- Te [R-3, No. 148], at 0.5 gigapascals: PET-OMAD-S (machine-learned potential) mean atomic volume 32.0 A^3/atom; vs experiment: Te (P3121) at ambient pressure: volume 34.00 Å³/atom (diffraction)
- WNi2 [P6/mmm, No. 191]: BEEF-vdW (remark: without LO-TO splitting) highest optical phonon frequency at Γ 312 cm-1